Within DFT-PBEsol, MgO5Zn4 (space group P3m1, No. 156) (uniaxially strained by +1% along [1-100]) is found to have an effective mass of electrons of 0.19 mₑ. La8N4Se3Te3 (space group Pm, No. 6) was studied in DFT-PBE, where its effective mass of electrons equals 0.72 mₑ. Within vdW-DF-C09, AlAs2In3P2 (space group Cm, No. 8) ((001) biaxial strain, ε = +2%) is found to have an effective mass of electrons of 0.05 mₑ. Within DFT (LDA), GaInO3 II (uniaxially strained by +3% along [0001]) is found to have an effective mass of electrons of 0.19 mₑ. Within DFT-PBE, H2Na2OS (space group Pm, No. 6) is found to have an effective mass of electrons of 0.39 mₑ. Within DFT-r2SCAN, ScAlB2N4 (space group P3m1) is found to have an effective mass of electrons of 1.25 mₑ. Within LAK, Mg3ZnS4 (space group C2/m) (+1.2% biaxial strain in the (010) plane) is found to have an effective mass of electrons of 0.37 mₑ. GeMgO5Ti (space group Amm2, No. 38) ((010) biaxial strain, ε = +1.2%) was studied in DFT-PBEsol, where its effective mass of electrons equals 1.01 mₑ. Within PBE+D3(BJ), CaCdS8Zn6 (space group P-42m, No. 111) is found to have an effective mass of electrons of 0.18 mₑ. Within DFT-r2SCAN, ClCsO3 (space group Pnma, No. 62) (biaxially strained by +3.6% in the (001) plane, cell otherwise fixed) is found to have an effective mass of electrons of 2.16 mₑ. Within DFT-r2SCAN, Ge3Si7 (space group Imm2) (+3% biaxial strain in the (001) plane) (remark: doubtful: the gap is so narrow that the bands may be inverted) is found to have an effective mass of electrons of 0.27 mₑ. Within DFT-PBE, MgO (space group R-3m, No. 166) ((0001) biaxial strain, ε = +0.5%) is found to have an effective mass of electrons of 0.39 mₑ. Within DFT-PBE, Ge3SeSnTe3 (space group Cm, No. 8) (biaxially strained by +2% in the (001) plane, cell otherwise fixed) (remark: doubtful) is found to have an effective mass of electrons of 0.22 mₑ. HfO6Sr2Ti (space group P4/mbm, No. 127) was studied in DFT-PBEsol (remark: doubtful), where its effective mass of electrons equals 0.64 mₑ. Within GLLB-SC, Cd3HgS4 (space group P3m1, No. 156) is found to have an effective mass of electrons of 0.13 mₑ. thortveitite-type In2Ge2O7 (space group C2/m) (-1% uniaxial strain along [010]) was studied in DFT-PBEsol, where its effective mass of electrons equals 0.24 mₑ. Within DFT (LDA), K2SeBr6 (space group Fm-3m) (+1% uniaxial strain along [110], other dimensions held) (remark: doubtful) is found to have an effective mass of electrons of 0.27 mₑ. Within PW91, BiCl12Cs4Ta (space group R-3m, No. 166) ((0001) biaxial strain, ε = -1%) (remark: doubtful) is found to have an effective mass of electrons of 4.50 mₑ. AlGa2InS6 (space group R3, No. 146) was studied in PBE+D3, where its effective mass of electrons equals 0.10 mₑ. Within DFT-PBE, C8Si7Sn (space group Pm, No. 6) ((001) biaxial strain, ε = -1.5%) is found to have an effective mass of electrons of 0.35 mₑ. Within GFN1-xTB (tight binding), 3R-MoSe2 (space group R3m, No. 160) ((0001) biaxial strain, ε = -0.75%) (remark: doubtful: it relaxed to a cell whose proportions differ from the given one's by over 8%) is found to have an effective mass of electrons of 0.95 mₑ. When MoSe2 (1H monolayer, P63/mmc) is measured, the electron mass is 0.8 m_e (monolayer, temperature dependence of Shubnikov-de Haas oscillation amplitude). Cu2O (space group Pn-3m) (-1.2% biaxial strain in the (001) plane) was studied in DFT-r2SCAN, where its effective mass of electrons equals 0.92 mₑ. In experiments on unstrained Cu2O (Pn-3m), the electron mass is 0.96 m_e. Within DFT-PBE, alpha-GeTe (space group R3m) is found to have an effective mass of electrons of 0.27 mₑ. Within DFT-PBE, NiO3Sb (space group R3, No. 146) (remark: doubtful) is found to have an effective mass of electrons of 2.87 mₑ. Within DFT (LDA), AlGaO3 (space group Cm, No. 8) is found to have an effective mass of electrons of 0.32 mₑ. BaO2S2SrZn2 (space group Amm2, No. 38) ((001) biaxial strain, ε = -0.75%) was studied in DFT-PBEsol, where its effective mass of electrons equals 0.43 mₑ. HfO8Ti3 (space group Cm, No. 8) (biaxially strained by +3.6% in the (001) plane, cell otherwise fixed) was studied in GFN1-xTB (tight binding), where its effective mass of electrons equals 2.78 mₑ. Within DFT-PBEsol, GaN8ScY6 (space group C2/m, No. 12) (remark: doubtful: the gap is so narrow that the bands may be inverted) is found to have an effective mass of electrons of 0.19 mₑ. Sr2ZrSnO6 (space group I4/m) (+0.75% biaxial strain in the (001) plane) was studied in DFT-r2SCAN, where its effective mass of electrons equals 0.53 mₑ. Within DFT-PBEsol, O6SnSr2Ti (space group I4/m, No. 87) is found to have an effective mass of electrons of 0.62 mₑ. Within DFT-PBE, Na2H2SbCl (space group Pm) (at 1 GPa) (remark: doubtful) is found to have an effective mass of electrons of 0.13 mₑ. Within DFT (LDA), CaCdF4 (space group R-3m) (+2.25% biaxial strain in the (10-10) plane) is found to have an effective mass of electrons of 0.54 mₑ.